MgSnO3 (R3c), (11-20) surface, 7.9 Å film; rigid-ion Morse (force field); surface energy per unit area 2.00 J/m2
BaEuO₅Ti₂ (I4mm, No. 107); r²SCAN; net spin moment 0.80 μB per atom
Na₄Se₄Sn(001) surface (P4̄2₁c, No. 114), thickness t = 7.3 Å; WC; theoretical electronic band gap 1.72 eV; vs experiment: bulk Na4Se4Sn (tetragonal): band gap = 2.17 eV (single crystal)
ordered In₀.₂Al₀.₈N (Imm2, No. 44); DD-RSH-CAM; theoretical largest gap near E_F 4.062 eV; theoretical energy gap between occupied and unoccupied states 4.062 eV; vs experiment: In0.2Al0.8N (alloy, P63mc): band gap = 4.44 eV (film, in the basal plane, 300 K, spectroscopic ellipsometry)
Al₅As₇In₃P (Pm, No. 6), neutral Al vacancy defect (Vac_Al) (site 2 of 5), supercell of 32 atoms; r²SCAN; theoretical largest gap near E_F 0.899 eV; theoretical energy gap between occupied and unoccupied states 0.000 eV
CuO₆Sn₂Zn (R3, No. 146); MS2; D(E) averaged from about 0.4 eV below to about 0.4 eV above E_F 0.258 states/eV per atom; spin polarization near E_F -99.54 %; largest on-site spin moment 0.707 Bohr magnetons
AuBaO₂(112̄0) surface (P6₃/mmc, No. 194), thickness t = 6.3 Å; r²SCAN; surface energy per unit area 0.43 J/m2
Cl₃CrRb (C2/c, No. 15), Bi substituting for Cr (Bi_Cr) (site 2 of 2), 1 of 8 replaced; HSE06 (remark: not the ground state; doubtful: two programs disagree under PBEsol); total spin moment per cell 29 Bohr magnetons